| crystal | method | longitudinal speed of sound in a polycrystal [km/s] | transverse speed of sound in a polycrystal [km/s] | elastic Debye temperature [K] | expt. |
|---|---|---|---|---|---|
| B1 aluminum nitride | r2SCAN | 12.07 | 7.670 | 1245 | AlN (P63mc): longitudinal speed of sound 10.4 km/s, transverse speed of sound 6.396 km/s (single crystal, average of measured single-crystal elastic constants); AlN (hexagonal, P63mc): Debye temperature 950 K (from elastic constants, from polycrystalline elastic constants) |